1. rhombohedral GaAl4P4As (#160): GGA-PBEsol hole effective mass (harmonic mean over directions) 0.322 m_e
2. rhombohedral FeIr (#166), +3% biaxial strain in the (0001) plane: GGA-PBEsol net magnetization 0.00 μB per atom
3. orthorhombic ditantalum pentoxide (Ta2O5) (#65), -3% biaxial strain in the (001) plane: GGA-PBE (remark: doubtful) effective mass of electrons 0.40 m_e
4. SnHfS3 (Pnma), -2% uniaxial strain along [010]: SevenNet-l3i5 (machine-learned potential) atomic volume 25.0 Å3/atom [measured: unstrained SnHfS3 (Pnma): volume 23.42 Å³/atom (diffraction)]